{"formula": "cubic Mg4SiGeO8", "sg": "F-43m", "case": "biaxially strained by -1.5% in the (001) plane", "xc": "HSE06", "computed smallest direct gap [eV]": 6.163, "energy relative to the unstrained cell [meV/atom]": 5.133, "mean in-plane stress, positive in tension [GPa]": -5.590}
{"formula": "rhombohedral ZnPbO3 (zinc lead oxide)", "sg": "R32", "case": "57% unlike-species pairs, R32 ordering", "xc": "PBEsol", "formation energy [eV/atom]": -1.10}
{"formula": "orthorhombic Fe14AlPb intermetallic", "sg": "Cmmm", "xc": "PBEsol", "density of states within about 0.4 eV of the Fermi level [states/eV per atom]": 0.933, "spin polarisation near the Fermi level [%]": -3.82, "shear modulus (Hill average) [GPa]": 76.41, "Young's modulus (Hill average) [GPa]": 199.8, "largest spin moment on one atom [μB]": 2.420, "Poisson's ratio (Hill average)": 0.307}
{"formula": "monoclinic C34H24S2", "sg": "C2/c", "xc": "rVV10", "volume [Å³/atom]": 9.8, "experiment": "volume = 10.10 Å³/atom (93 K, diffraction)"}
{"formula": "monoclinic Ca2Sn3O8 (calcium tin oxide)", "sg": "C2/m", "xc": "revTPSS", "volume [Å³/atom]": 14.1}
{"formula": "FeCo3Pd3", "sg": "Imm2", "xc": "v2-sregTM", "magnetic moment [μB/atom]": 1.31}
{"formula": "monoclinic BaCaGeS4", "sg": "P2_1/m", "xc": "PET-OMAD-S (machine-learned potential)", "formation energy [eV/atom]": -1.46}
{"formula": "WSBr4", "sg": "P-1", "case": "at 2 GPa", "xc": "LDA", "electron effective mass [m_e]": 2.10}
{"formula": "hexagonal SrCaPt6Ga4 intermetallic", "sg": "P6/mmm", "xc": "PET-MAD-S 1.6 (machine-learned potential)", "formation energy [eV/atom]": -0.94}
{"formula": "cubic MnAu2Sn intermetallic", "sg": "Fm-3m", "case": "uniaxial [111] strain of +1.5%, laterally clamped", "xc": "PBEsol+DMFT", "largest lasting moment of a d shell in the paramagnet [μB]": 3.813, "largest instantaneous moment of a d shell [μB]": 3.893}
{"formula": "rhombohedral Ni3N2 (nickel nitride)", "sg": "R-3c", "case": "using the Cr3N2 cell parameters", "xc": "PBEsol+DMFT", "largest lasting moment of a d shell in the paramagnet [μB]": 0.169, "largest instantaneous moment of a d shell [μB]": 1.155, "mass enhancement of the quasiparticles": 1.407}
{"formula": "triclinic C5H4N2O3Te2", "sg": "P-1", "xc": "r2SCAN+D3(BJ)", "remark": "doubtful", "electron effective mass [m_e]": 2.19}
{"formula": "trigonal LaTaSbO6", "sg": "P312", "xc": "CHGNet 0.3.0 (machine-learned potential)", "bulk modulus [GPa]": 118}
{"formula": "cubic La3Tl intermetallic", "sg": "Pm-3m", "xc": "HISS", "density of states within about 0.2 eV of the Fermi level [states/eV per atom]": 1.102, "mean Fermi velocity [10⁵ m/s]": 3.488}
{"formula": "rhombohedral LiRhSe2 (lithium rhodium selenide)", "sg": "R-3m", "xc": "r²SCAN", "density [g/cm³]": 6.068, "mean distance to the nearest neighbour [Å]": 2.579, "lattice constant a [Å]": 3.727, "lattice constant c [Å]": 18.27, "mean distance from the Li site to its 6 nearest neighbours [Å]": 2.769}
{"formula": "orthorhombic HfTaW6S12Se4", "sg": "Imm2", "case": "under 1 GPa pressure", "xc": "r2SCAN+D3(BJ)", "volume [Å³/atom]": 18.8}